Simulation summary

Compound; Symmetry; System; Method; Remark; Result; experimental value
In2Se2S; Cc; -; an optimally tuned hybrid (PBE-based); -; "tuned short-range Fock exchange fraction α 28.9 %; spread of the Wannier function used for tuning 2.15 Å²"; -
Ni2Sc2Te5; P-1; -; r2SCAN+rVV10; the magnetic order is undecided; "largest site-resolved magnetic moment 0.29 μB; saturation magnetization 0.00 T; magnitude of the spin polarization at the Fermi level 0.00 %; magnetic energy difference ΔE = E_other − E_FM (lowest-energy other order) -3 meV per magnetic atom"; -
PtTe; R-3m; -; r²SCAN; -; bulk modulus B 41 GPa; -
LaYIrO5; P21; -; r²SCAN; -; ΔE_f -2.7 eV atom⁻¹; -
Pt2Au2IrO5; P2/m; -; r²SCAN; the magnetic order is undecided; "largest site-resolved magnetic moment 0.28 μB; saturation magnetization 0.03 T; magnitude of the spin polarization at the Fermi level 4 %; magnetic energy difference ΔE = E_other − E_FM (lowest-energy other order) 0.0 meV per magnetic atom"; -
Ac2SiO5; P21/c; -; r²SCAN; -; bulk modulus B 95 GPa; -
Y3AlSb4; Cmmm; -; r2SCAN+rVV10; -; ΔE_f -0.9 eV atom⁻¹; -
CrTeI; F-43m; -; r2SCAN+rVV10; -; "ρ 5.69 g/cm^3; energy relative to competing phases -6 meV per atom; E_coh 3.11 eV atom⁻¹"; -
CoAl2; I4/mmm; -; r²SCAN; -; "largest site-resolved magnetic moment 0.60 μB; saturation magnetization 0.00 T; magnitude of the spin polarization at the Fermi level 0.00 %; magnetic energy difference ΔE = E_other − E_FM (lowest-energy other order) -10.3 meV per magnetic atom"; -
BaPtI4(001) surface; I4/mcm; -; r²SCAN; -; IP 6.3 eV; -
SrSc2SiO6; P2_1/c; -; r²SCAN; -; "ρ 3.88 g/cm^3; energy relative to competing phases 90 meV per atom; E_coh 6.63 eV atom⁻¹"; -
LiMg5Ni2O8; Immm; double counting: following, bands: r2scan, kelvin: 600; r2SCAN+DMFT at 600 K, paramagnetic; -; "largest PM-state long-lived site magnetic moment along one axis calculated with DMFT 1.88 μB; largest DMFT instantaneous on-site magnetic moment (z component) 1.91 μB"; -
TaNbN2; P-6m2; -; r²SCAN; -; "ρ 11.58 g/cm^3; energy relative to competing phases 16 meV per atom; E_coh 7.33 eV atom⁻¹; DOS at the Fermi level 0.04 per eV per atom"; -
TiW6Fe; R-3m; -; r²SCAN; -; magnetization M 0.2 μB per atom; -
ZnMn6O7; R3; -; r2SCAN+U; -; ΔE_f -1.9 eV atom⁻¹; -
ZnAlMoS4; Imm2; -; r²SCAN; -; ΔE_f -1.0 eV atom⁻¹; -
Co2O(AsO4); C2/c; -; r²SCAN; -; ΔE_f -1.3 eV atom⁻¹; -
NbV2O3; P4/mmm; -; r²SCAN; -; ΔE_f -2.2 eV atom⁻¹; -
CrVO4-type AlPO4; -; -; r²SCAN; -; ε_∞ (r2SCAN) 2.68; AlPO4 (P3221): electronic permittivity 2.32 (in the basal plane, optical value quoted from Weber's handbook)
Sm2CrCo3Si4; P-4m2; -; r²SCAN; -; bulk modulus B 118 GPa; -
Th2Se3; P42/nmc; (103) surface; r²SCAN; -; electron work function 4.3 eV; -
Ru2VO4F2; Cmmm; -; r2SCAN+U; -; "ρ 6.00 g/cm^3; energy relative to competing phases 87 meV per atom; DOS at the Fermi level 0.23 per eV per atom"; -
Al5Sb4P; P2_1; -; r2SCAN+rVV10; -; computed bandgap 1.5 eV; -
rock-salt AgCl; Fm-3m; -; r2SCAN+rVV10; -; "ρ 5.72 g/cm^3; E_coh 2.91 eV atom⁻¹"; density 5.56 g/cm³ (single crystal, 293 K), cohesive energy 127 kcal/mol, or 2.75 eV per atom (six-coordinate structure)